DFT results

r²SCAN predicts that V6CO2 [P-31m] has a ΔE<sub>f</sub> of -1.1 eV atom⁻¹.

mBJ predicts that rocksaline MgWN<sub>2</sub> has an orientationally averaged effective hole mass (harmonic average) of 0.408 mₑ.

WC gives orthorhombic nickel monosilicide [Pmmn] an average volume per atom of 11 Å3/atom. Measurements on NiSi (Pnma) find a volume of 12.09 Å³/atom (diffraction).

BEEF-vdW gives tetragonal I1 Li1 O2 [P4<sub>2</sub>/ncm] (remark: without LO-TO splitting) a highest phonon wavenumber at q = 0 (without LO–TO splitting) of 645 cm⁻¹.

GGA-PBEsol gives tetragonal Al5 Fe4 Pd1 [P4/mmm] a magnetization M of 0.2 μB/atom.

r²SCAN+D3(BJ) gives monoclinic Sb2 Sc2 Se3 Te3 [Pm] (2 GPa) a lattice parameter a of 6.922 Å, a lattice constant b of 3.994 Å, a cell length c of 9.968 Å, a density of 5.924 g/cm3, a mean NN distance of 2.735 Å and a shortest center-to-vertex distance in the Te coordination polyhedron of 2.702 Å.

mBEEF predicts that orthorhombic B2 Co5 [Cmmm] has a density of states within about 0.2 eV of the Fermi energy of 0.523 states/eV per atom, a spin polarisation near the Fermi level of -29.21 % and a maximum local spin moment of 1.894 μB.

r²SCAN gives trigonal Lu1 O6 Sb1 Zr1 [P312] an electron band mass of 0.48 mₑ.

r²SCAN gives Ti2Fe2Co2AlGa [P-4m2] an average volume per atom of 12 Å3/atom.

GGA-PBEsol gives orthorhombic Ga2 Ge1 In2 Se6 Sn1 [Amm2] (+1.5% equibiaxial strain in (001)) a density of states within about 0.4 eV of the Fermi energy of 0.398 states/eV per atom, a ΔE vs. the undeformed cell of 3.357 meV per atom and a ⟨σ<sub>∥</sub>⟩ (tension positive) of 1.412 GPa.

optB86b-vdW gives Sr2Ni6Sn [C2/m] (+1% uniaxial strain along [100]) a density of states within about 0.2 eV of the Fermi energy of 0.910 states/eV per atom.

r²SCAN predicts that tetragonal Nb1 Si2 Zr2 [P4/mbm] (-3.6% axial strain in the [110] direction) has a calculated VBM–CBM gap of 0.0 eV.